1. PtZn2 (Fm-3m), neutral B interstitial, 24-atom cell: r2SCAN density of electronic states g(E) within roughly 0.4 eV on either side of the Fermi level 0.305 states/eV per atom
2. Ta3NbS8, 2D form: r2SCAN (remark: doubtful) density of electronic states g(E) within roughly 0.4 eV on either side of the Fermi level 0.545 states/eV per atom
3. Mo3B2 (P4/mbm), neutral vacant Mo site (12-fold site), supercell of 30 atoms, under molybdenum-rich conditions: PBE defect formation energy 1.38 eV
4. potassium phosphide (P63/mmc), (0001) surface plane, t_film = 15.2 Å: HSE06 CBM depth below vacuum 1.66 eV
5. Co4Pd3, (100) film, about 10 Å thick ({211} on the underlying cubic axes): LDA work function Φ 4.83 eV
6. α-Sn (Fd-3m), Si substituting for Sn, 1 in 32: r2SCAN (remark: doubtful) density of electronic states g(E) within roughly 0.4 eV on either side of the Fermi level 0.059 states/eV per atom
7. SnSiC2 (P3m1), neutral vacant C site (site 1 of 6), 36-atom host supercell: PBEsol mean outward NN displacement Δr around the defect 0.015 angstrom, maximum change in position of a host atom 0.417 angstrom
8. BaCaTiNbO6 (P4mm): PBE (remark: doubtful: the cell and its end members may not have kept one structure) E_mix (ref. Ba2TiNbO6 and Ca2TiNbO6, both P4/mmm) -1.494 meV atom⁻¹
9. SiGeN2O (P21): r2SCAN shear modulus (VRH average) 81.69 GPa, VRH Young's modulus 193.9 GPa, E_mix (ref. Si2N2O and Ge2N2O, both Cmc21) 2.674 meV atom⁻¹, ν_VRH 0.186, isotropic aggregate V_P 7.511 km s⁻¹, aggregate shear-wave velocity V_S 4.663 km s⁻¹
10. tetragonal lanthanum vanadate (I41/amd), (110) surface plane, t_film = 7.9 Å: HSE06 ionisation energy 8.11 eV
11. B2 FeRh (Pm-3m), (110) surface, 8.4 Å film: LDA (remark: doubtful: it includes the strain energy of another functional's geometry) surface formation energy 2.44 J/m^2
12. ZrTiSi4 (Pmmn): r2SCAN (remark: doubtful: it includes the strain energy of another functional's geometry) ΔH_f -0.58 eV per atom
13. M'-YTaO4 (P2/c): LDA calculated E_g 3.95 eV; vs observed: band gap = 5.1 eV (powder, absorption edge and luminescence excitation)
14. Al2Cu (P-3m1), Zn incorporated on the Al sublattice, 25% Zn substitution: r2SCAN lattice constant a 2.788 angstrom, c-axis length 6.226 angstrom, avg. dopant–NN distance (12 neighbors) 2.721 angstrom, relative variation of the volume per atom -1.974 %
15. Hf2ZrTiO8 (Pmm2), F substituting for O (site 2 of 6), 1 in 16: PBE+U net spin magnetization integrated over the cell 1 Bohr magnetons, largest local spin magnetic moment μ_spin 0.641 Bohr magnetons
16. NbW3S8 (Pmm2), neutral S vacancy (site 2 of 4), 24-atom cell: revPBE density of electronic states g(E) within roughly 0.4 eV on either side of the Fermi level 0.194 states/eV per atom